When AlNi4Ti5 [P4/mmm, no. 123] is calculated with BLYP (remark: doubtful: it includes the strain energy of another functional's geometry), the formation energy is -0.36 eV atom⁻¹. When Cu2KRb3Sb2 [Pm, no. 6] is calculated with mBJ, the electron band mass is 0.52 mₑ. We ran GGA-PBEsol on C15 LaOs2 [Fd-3m] and found that its volume per atom is 18.7 A^3/atom. In the lab, LaOs2 (Fd-3m) shows a volume of 19.29 Å³/atom (diffraction). We ran r2SCANh on InS [Pnnm] and found that its calculated E_gap is 2.30 eV. Experimentally, InS (Pnnm) has a band gap of 2.07 eV (β, orthorhombic, indirect). When La4Ag3Au [P4/mmm] (at 2 GPa) is calculated with MACE-MPA-0 (machine-learned potential), the volume per atom is 26.9 A^3/atom. When TiRuAl3 [P3m1] is calculated with HSE (remark: doubtful: it includes the strain energy of another functional's geometry), the formation energy is -0.50 eV atom⁻¹. When TiPt4CoRu2 [P4/mmm, no. 123] is calculated with LDA (remark: not the ground state), the magnetic moment per atom is 0.30 μB/atom. We ran r2SCAN-L on MgSnPbSe3 [Imm2, no. 44] (remark: doubtful: it includes the strain energy of another functional's geometry) and found that its formation energy is -0.77 eV atom⁻¹. We ran HSE on LuSb2O4Cl [P4/mmm, no. 123] and found that its calculated min. direct gap is 2.339 eV. When GaNi2Eu [P63/mmc, no. 194] is calculated with HSE (remark: without LO-TO splitting), the top zone-centre optical mode is 253 1/cm. We ran PET-OMat-S (machine-learned potential) on Zr3B4 [Immm, no. 71] and found that its K0 is 184 GPa. When GaCo2Hf [P42/mmc, no. 131] is calculated with GGA-PBEsol, the volume per atom is 13.3 A^3/atom. When NiCo4Fe4Mn [P4mm, no. 99] is calculated with r²SCAN (remark: doubtful: it includes the strain energy of another functional's geometry), the formation energy is 0.08 eV atom⁻¹. We ran r2SCAN+rVV10 on PtVS3Se [Pm, no. 6] and found that its largest local magnetic moment (spin contribution) is 1.250 μ_B and its median optical excitation energy is 2.468 eV. We ran GGA-PBEsol on SnSi6C3Ge4 [Cm, no. 8] (ε_[100] = -0.75%, uniaxial) and found that its lattice parameter a is 10.87 Å, its length of lattice vector b is 3.187 Å, its unit cell dimension c is 13.12 Å, its density is 4.508 g/cm3, its nearest-neighbor distance averaged over all atoms is 2.132 Å and its smallest first-neighbour distance of germanium is 2.304 Å. When ZnIn2Se4 (zinc indium selenide) [R3m, no. 160] is calculated with r2SCAN+D3(BJ), the lattice parameter a is 4.038 Å, the unit cell dimension c is 38.79 Å, the density is 5.555 g/cm3 and the nearest-neighbor distance averaged over all atoms is 2.558 Å. Experimentally, ZnIn2Se4 (defect chalcopyrite, I-4) has a density of 5.44 g/cm³. We ran LDA on Sr2NCl [R-3m] (remark: doubtful) and found that its directionally averaged hole effective mass (harmonic mean) is 2.524 mₑ. We ran HISS on Fr9SbP2 [Immm, no. 71] and found that its calculated E_gap is 0.61 eV. When C5H4N2Se2 [P21/m, no. 11] is calculated with optPBE-vdW, the formation energy is 0.10 eV atom⁻¹. When VS2H [R3m] (+3% uniaxial strain along [1-100], other dimensions held) is calculated with CHGNet 0.3.0+D3(BJ) (machine-learned potential) (remark: doubtful: it relaxed to a cell whose proportions differ from the given one's by over 8%), the energy relative to the unstrained structure is 7.889 meV/atom and the uniaxial stress (tension positive) is 6.431 GPa. We ran GGA-PBEsol on Bi2In8AsP3 [Pm, no. 6] and found that its Debye temperature derived from elastic moduli is 189.9 K. We ran BEEF-vdW on Pd3ScCd2 [P4/mmm, no. 123] and found that its formation energy is -0.60 eV atom⁻¹. We ran sX-LDA on Bi3SbO2S4 [Cm] and found that its calculated E_gap is 1.67 eV. When C4HN5 [P21/c, no. 14] is calculated with r2SCAN+D3(BJ), the lattice parameter a is 5.980 Å, the length of lattice vector b is 10.93 Å, the unit cell dimension c is 7.514 Å, the density is 1.615 g/cm3, the nearest-neighbor distance averaged over all atoms is 1.196 Å and the conventional unit cell angle β is 94.09 °. In experiments on it, a = 6.016, b = 11.217, c = 7.562 Å (single crystal, 200 K, single-crystal X-ray diffraction, on the paper's own axes). When Ga6PAs5 [C2, no. 5] (ε_[100] = +2%, uniaxial) is calculated with HSE, the longest As–X distance (X = first-shell neighbor) is 2.476 Å and the average lateral strain is -0.494 %. We ran MACE-MPA-0 (machine-learned potential) on Cd2GeSe4 [P1, no. 1] and found that its S-wave velocity of the polycrystalline material is 1.447 km s⁻¹ and its Debye temperature derived from elastic moduli is 155.9 K. When Al6Ni4PtIr [I4mm, no. 107] is calculated with HSEsol, the volume per atom is 12.3 A^3/atom. We ran EAM (force field) on Al2Co2Ti [R3m, no. 160] (remark: doubtful: it relaxed to a cell whose proportions differ from the given one's by over 8%) and found that its volume per atom is 14.6 A^3/atom. We ran r²SCAN on Cr2Co3Ir3 [Fmmm] (remark: doubtful) and found that its lattice parameter a is 7.221 Å, its length of lattice vector b is 7.492 Å, its unit cell dimension c is 7.556 Å, its density is 13.93 g/cm3 and its nearest-neighbor distance averaged over all atoms is 2.601 Å. We ran MACE-MPA-0 (machine-learned potential) on CdNaI3 [R-3, no. 148] and found that its K0 is 17 GPa. When BiSb3P4S4 [P1] is calculated with B3PW91, the calculated min. direct gap is 1.946 eV. When Zr2FeAu [Pmc21] is calculated with PET-OMat-S (machine-learned potential), the GH is 39.32 GPa, the Young's modulus (Voigt–Reuss–Hill average) is 106.5 GPa, the Poisson's ratio from the Hill-averaged bulk and shear moduli is 0.354, the longitudinal sound speed in the polycrystalline material is 4.239 km s⁻¹, the S-wave velocity of the polycrystalline material is 2.013 km s⁻¹ and the Debye temperature derived from elastic moduli is 254.4 K.